TlNbSe3 (Cmc2_1); DFT-r2SCAN; mean atomic volume: 27.7 Å^3/atom
Tl5ScO4 (C2/c); r2SCAN+rVV10; mean atomic volume: 20.1 Å^3/atom
Na2PdTe2 (Cmc2_1); DFT-HSE06; mean atomic volume: 27.6 Å^3/atom
NaTl2RhF6 (Fm-3m); DFT-r2SCAN; mean atomic volume: 15.3 Å^3/atom [measured: volume 15.49 Å³/atom (diffraction)]
Na2SiN2 (Ibam); HSEsol; mean atomic volume: 12.2 Å^3/atom
Ac2PbBiSb3 (P-4m2); r2SCAN+rVV10; mean atomic volume: 35.5 Å^3/atom
Z phase (CrNbN); DFT-r2SCAN; mean atomic volume: 11.3 Å^3/atom [measured: volume 11.36 Å³/atom (diffraction)]
MgTeO3 (Pnma); DFT-PBE; mean atomic volume: 12.5 Å^3/atom
Y3Mg3Al2Si (P-62m); DFT-r2SCAN; mean atomic volume: 23.1 Å^3/atom
ClF3 (P-1); r2SCAN+rVV10; mean atomic volume: 14.2 Å^3/atom [measured: ClF3 (P21/c): volume 16.09 Å³/atom (diffraction)]
LuAlWO6 (P312); DFT-HSE06; mean atomic volume: 11.4 Å^3/atom
C3N4 (I-42m); DFT-PBE; mean atomic volume: 6.0 Å^3/atom